| compound | space group | system | theory | result | experiment |
|---|---|---|---|---|---|
| rock-salt ZrN | Fm-3m | +2.4% uniaxial strain along [001] | r2SCAN | density of electronic states g(E) within roughly 0.2 eV on either side of the Fermi level 0.332 states/eV per atom; average Fermi velocity 10.10 10⁵ m/s; intraband plasma frequency ω_p (isotropic average) 8.804 eV; in-plane Drude plasma frequency 8.908 eV; Drude ħω_p (c-axis component) 8.593 eV; ⟨ρλ⟩ (orientational average) 6.763 10⁻¹⁶ Ω m² | ZrN (Fm-3m): plasma energy 7.66 eV (film, 295 K, Drude-Lorentz fit to published optical spectra), plasma energy 7.35 eV (film, 295 K, Drude-Lorentz fit to published optical spectra) |
| Nb3Cu | Pm-3n | - | HSE06 | density of electronic states g(E) within roughly 0.2 eV on either side of the Fermi level 1.163 states/eV per atom | - |
| ReFe2In | Fm-3m | - | PBEsol+SOC | density of electronic states g(E) within roughly 0.2 eV on either side of the Fermi level 1.193 states/eV per atom; largest single-site spin moment (m_max) 1.091 μ_B; largest single-atom μ_orb (magnitude) 0.077 μ_B | - |
| Sn3Se4Te2 | P-3m1 | - | BEEF-vdW | density of electronic states g(E) within roughly 0.2 eV on either side of the Fermi level 0.254 states/eV per atom | - |